First-principles data

Experiment gives CuAu3 (Pm-3m) a volume of 17.07 Å³/atom (diffraction). With r²SCAN, we obtain for CuAu3 (Pm-3m) a cell volume per atom of 16 A^3/atom.
With r2SCAN+rVV10, we obtain for GaAl2N3 (Cmc21) a shear elastic modulus of 125 GPa and a Young's modulus of elasticity of 314 GPa.
With r2SCAN+rVV10, we obtain for CsTl4Bi2 (Cmmm) a calculated density of 8.98 g cm⁻³, a ΔE vs. competing phases of 38 meV atom⁻¹, an E_coh per atom of 2.34 eV atom⁻¹ and a Fermi-level density of states of 0.41 per eV per atom.
Experiment gives Ba5Nb4O15 (P-3m1) a smallest direct gap of 3.9 eV (powder, diffuse reflectance) and a band gap of 3.8 eV. With HSE06, we obtain for Ba5Nb4O15 (P-3m1) a computed E_g (direct) of 4.15 eV and a computed E_g^SOC of 4.11 eV.
Calculations on LiMoO2 (P-1) with r²SCAN yield an equilibrium crystal shape (ECS) flatness of 1.52 and a percentage of total facet area from the dominant form in the equilibrium morphology of 34 %.
Calculations on defect chalcopyrite HgGa2Se4 (I-4) with r²SCAN yield a cell volume per atom of 26 A^3/atom.
Calculations on K2TlGdI6 (P21/c) with PBEsol, at the ground state's structure yield an estimated energy of the trivalent cerium 5d state below the bottom of the conduction band of 0.80 eV.
With r²SCAN, we obtain for La3BiO6 (R-3) an energy of the self-trapped hole level above the valence band maximum of 1.93 eV and a hole self-trapping energy of 0.863 eV.
Calculations on the (0001) surface of Zr3Al3C5 (P63/mmc) with the study of adsorption in BEEF-vdW (on RPBE's structures) yield a BEEF-vdW uncertainty in the adsorption energy of CO of 0.23 eV.
Calculations on Mg6Cu16Si7 (Fm-3m) with r²SCAN yield a formation energy E_f of the most favorable swap defect between two different elements of 1.03 eV.
Calculations on the (010) surface of Rb2MgO2 (Ibam) with r2SCAN+rVV10 (remark: about 0.9 eV less on a face of like energy) yield a CBM depth below vacuum (semi-local functional) of -0.72 eV and an E_vac − E_VBM (semilocal DFT) of 2.52 eV.
With r²SCAN, we obtain for a Cl(i) center in MgZr2N (R-3m) a binding energy (BE) of one additional Cl atom of 1.18 eV, a relaxation volume Ω_rel of an interstitial chlorine atom of 8.7 Å^3 and a change in the cell's net magnetic moment due to a single chlorine interstitial of 0.00 μ_B.
Calculations on TiReB (Cmcm) with r²SCAN yield a calculated density of 11.58 g cm⁻³, a ΔE vs. competing phases of 5 meV atom⁻¹, an E_coh per atom of 6.90 eV atom⁻¹ and a Fermi-level density of states of 0.28 per eV per atom.
With r²SCAN, we obtain for Nb3Co3C (Fd-3m) a magnetic moment of 0.6 μB/atom.
Calculations on TaSb3O8 (Pc) with r²SCAN yield a calculated density of 7.00 g cm⁻³, a ΔE vs. competing phases of -1 meV atom⁻¹ and an E_coh per atom of 5.15 eV atom⁻¹.
Calculations on Ca3Ni4Ga4 (I-43m) with r²SCAN yield a Wulff shape elongation of 1, an equilibrium crystal shape (ECS) flatness of 1, an area-averaged γ of the equilibrium crystal shape (ECS) of 1.27 J m⁻², an E_form (5 nm NP) of -0.335 eV atom⁻¹, an ECS sphericity of 0.98 and a relative area of the {100} form in the equilibrium morphology of 0.0 %.